Formula & Space group & Case & Theory & Remark & Volume [Å³/atom] & measured \\
\hline
Ag2PbTe3 & Cc, No. 9 & - & DFT-PBEsol & - & 33.4 & - \\
Cr3Si-type V3Ni & - & - & DFT-PBE & - & 12.7 & - \\
CsCl-type NiTi & - & - & MEAM (force field) & - & 13.1 & NiTi (P21/m): volume = 13.73 Å³/atom (diffraction) \\
TiCuBi & P6_3/mmc, No. 194 & - & DFT-PBEsol & - & 17.8 & - \\
CoAu2Cu3 & P2/m & +0.5% biaxial strain in the (001) plane & EAM (force field) & - & 13.6 & - \\
rubidium hexafluorotitanate & P-3m1, No. 164 & - & DFT-PBE & - & 17.3 & - \\
Pb3S2Se & P-3m1 & - & DFT-PBE & - & 28.5 & - \\
rock-salt LaP & Fm-3m & - & PET-MAD-S 1.6 (machine-learned potential) & - & 27.4 & volume = 27.34 Å³/atom (diffraction) \\
AlW3 & P2/m, No. 10 & - & r²SCAN+rVV10 & - & 15.4 & - \\
In2GaAlSe6 & P-6m2, No. 187 & - & DFT-PBEsol & - & 24.3 & - \\
InAlO3 & R32, No. 155 & (0001) plane strained biaxially by -4.5% & DFT-PBEsol & - & 10.1 & - \\
Sr2SeSO2 & Cc, No. 9 & - & DFT-PBEsol & doubtful: the cells may differ in a second way, such as a distortion that only some of them made, so their differences needn't come from the stated change & 20.9 & - \\
InGa3N2As2 & Pm, No. 6 & +1% [010] uniaxial strain & MACE-MPA-0 (machine-learned potential) & - & 18.4 & - \\
zirconia & P4_2/nmc, No. 137 & - & PET-OMat-S (machine-learned potential) & - & 11.6 & volume = 11.16 Å³/atom (diffraction) \\
AuHgSn8 & C222, No. 21 & +0.8% [100] uniaxial strain & PET-MAD-S 1.6 (machine-learned potential) & - & 26.5 & - \\
CuZn2O3 & Imm2, No. 44 & - & DFT-PBE & - & 12.2 & - \\
Mg3Zn5O8 & Pm, No. 6 & +2% [001] uniaxial strain & PET-OMAD-S+D3(BJ) (machine-learned potential) & - & 11.7 & - \\
Ni2Cu3 & R-3m & - & EAM (force field) & - & 11.4 & - \\
Li2Pd & R3m, No. 160 & - & rev-vdW-DF2 & - & 15.6 & Li2Pd (P6/mmm): volume = 14.02 Å³/atom (diffraction) \\
CdZn2S3 & P3m1, No. 156 & (0001) plane strained biaxially by -1.6% & Stillinger-Weber (force field) & - & 21.0 & - \\
SiGe & P6_3/mmc, No. 194 & - & GFN1-xTB (tight binding) & - & 18.6 & - \\
W3MoGeSi7 & Amm2, No. 38 & (010) plane strained biaxially by -3% & DFT-r2SCAN & - & 13.0 & - \\
Al4Se3S & P3m1, No. 156 & (0001) plane strained biaxially by -0.5% & PBE+D3(BJ) & - & 23.5 & - \\
ZrVN2 & P4/mmm, No. 123 & - & DFT-PBE & - & 10.8 & - \\